{"compound": "Ag3In", "system": "(10-10) surface slab, about 8 Å thick, with Sb for the outermost In", "method": "WC", "remark": "doubtful", "density of states within about 0.2 eV of the Fermi energy [states/eV per atom]": 0.444}
{"compound": "AgAu2Sn", "space_group": "P-6m2, hexagonal", "method": "rev-vdW-DF2", "density of states within about 0.2 eV of the Fermi energy [states/eV per atom]": 0.502}
{"compound": "(11-20)-oriented C3NTi4 surface", "space_group": "R-3m, rhombohedral", "system": "7.6 Å film", "method": "r²SCAN", "density of states within about 0.2 eV of the Fermi energy [states/eV per atom]": 0.300}
{"compound": "(10-10)-oriented Al2Si surface", "space_group": "P-3m1, trigonal", "system": "22.2 Å film", "method": "PW91", "density of states within about 0.2 eV of the Fermi energy [states/eV per atom]": 0.398}
{"compound": "S2Se2TaTi", "space_group": "C2/m, monoclinic", "method": "r²SCAN", "density of states within about 0.2 eV of the Fermi energy [states/eV per atom]": 0.380}
{"compound": "Hf2S5SeTa", "space_group": "Cm, monoclinic", "method": "LDA", "density of states within about 0.2 eV of the Fermi energy [states/eV per atom]": 0.299}
{"compound": "Mo3N4Ta", "system": "(10-10) surface slab, about 7 Å thick, with P for the outermost N", "method": "GGA-PBEsol", "density of states within about 0.2 eV of the Fermi energy [states/eV per atom]": 0.664}
{"compound": "TaAl3", "system": "(100) film, about 8 Å thick, with Cu for the outermost Al", "method": "GGA-PBEsol", "density of states within about 0.2 eV of the Fermi energy [states/eV per atom]": 0.941}
{"compound": "(0001)-oriented CrSi2-type HfSn2 surface", "system": "10.1 Å film", "method": "GGA-PBEsol", "remark": "doubtful", "density of states within about 0.2 eV of the Fermi energy [states/eV per atom]": 0.572}
{"compound": "(100)-oriented Au3CuSn4 surface", "space_group": "C2/m, monoclinic", "system": "10.8 Å film", "method": "revPBE+D3(BJ)", "density of states within about 0.2 eV of the Fermi energy [states/eV per atom]": 0.462}
{"compound": "WP2", "space_group": "Cmc21", "system": "(010) surface, 11.2 Å film", "method": "GGA-PBE", "density of states within about 0.2 eV of the Fermi energy [states/eV per atom]": 0.380}
{"compound": "Ru2Cu3Al5", "space_group": "C2/m", "system": "(100) surface, 18.2 Å film", "method": "GGA-PBEsol", "density of states within about 0.2 eV of the Fermi energy [states/eV per atom]": 0.427}
{"compound": "(001)-oriented rocksalt CTi surface", "system": "8.6 Å film", "method": "vdW-DF-C09", "density of states within about 0.2 eV of the Fermi energy [states/eV per atom]": 0.162}
{"compound": "(110)-oriented Sr surface", "space_group": "Im-3m, cubic", "system": "9.9 Å film", "method": "LDA", "remark": "doubtful", "density of states within about 0.2 eV of the Fermi energy [states/eV per atom]": 1.019}
{"compound": "(001)-oriented MnP-type NiSi surface", "space_group": "Pnma, orthorhombic", "system": "11.0 Å film", "method": "GGA-PBE", "density of states within about 0.2 eV of the Fermi energy [states/eV per atom]": 0.388}
{"compound": "(100)-oriented AsFeNa surface", "space_group": "P4/nmm, tetragonal", "system": "9.7 Å film", "method": "GGA-PBE", "remark": "doubtful", "density of states within about 0.2 eV of the Fermi energy [states/eV per atom]": 0.881}
{"compound": "GeSiW", "system": "(110) surface slab, about 9 Å thick, with C for the outermost Ge", "method": "GGA-PBE", "density of states within about 0.2 eV of the Fermi energy [states/eV per atom]": 0.551}
{"compound": "Co3Pd", "space_group": "Imm2", "system": "(100) surface, 6.4 Å film", "method": "GGA-PBE", "density of states within about 0.2 eV of the Fermi energy [states/eV per atom]": 1.208, "spin polarisation near the Fermi level [%]": -73.52, "max. atomic spin moment ms [μB]": 2.026}
{"compound": "BaCr2As2", "space_group": "I4/mmm", "experiment": "ordered moment 1.88 μB (ThCr2Si2 type tetragonal, for Cr, 2 K, powder neutron diffraction)", "method": "GGA-PBEsol", "remark": "not the ground state", "density of states within about 0.2 eV of the Fermi energy [states/eV per atom]": 0.753, "spin polarisation near the Fermi level [%]": -24.80, "max. atomic spin moment ms [μB]": 2.152}
{"compound": "MnO", "system": "(001) surface slab, about 11 Å thick", "method": "LDA", "remark": "not the ground state", "density of states within about 0.2 eV of the Fermi energy [states/eV per atom]": 0.469, "spin polarisation near the Fermi level [%]": 32.28, "max. atomic spin moment ms [μB]": 4.014}
{"compound": "(11-20)-oriented NTa surface", "space_group": "P-6m2, hexagonal", "system": "4.4 Å film", "method": "GGA-PBE", "density of states within about 0.2 eV of the Fermi energy [states/eV per atom]": 1.053}
{"compound": "(110)-oriented AlCoCu surface", "space_group": "F-43m, cubic", "system": "9.8 Å film", "method": "GGA-PBE", "density of states within about 0.2 eV of the Fermi energy [states/eV per atom]": 1.005, "spin polarisation near the Fermi level [%]": -42.03, "max. atomic spin moment ms [μB]": 1.251}
{"compound": "S2Se2SnZr", "space_group": "Cm, monoclinic", "system": "two-dimensional crystal, 2 layers", "method": "LDA", "density of states within about 0.2 eV of the Fermi energy [states/eV per atom]": 0.181}
{"compound": "(0001)-oriented CIn surface", "space_group": "P63/mmc, hexagonal", "system": "10.0 Å film", "method": "GGA-PBEsol", "density of states within about 0.2 eV of the Fermi energy [states/eV per atom]": 0.476}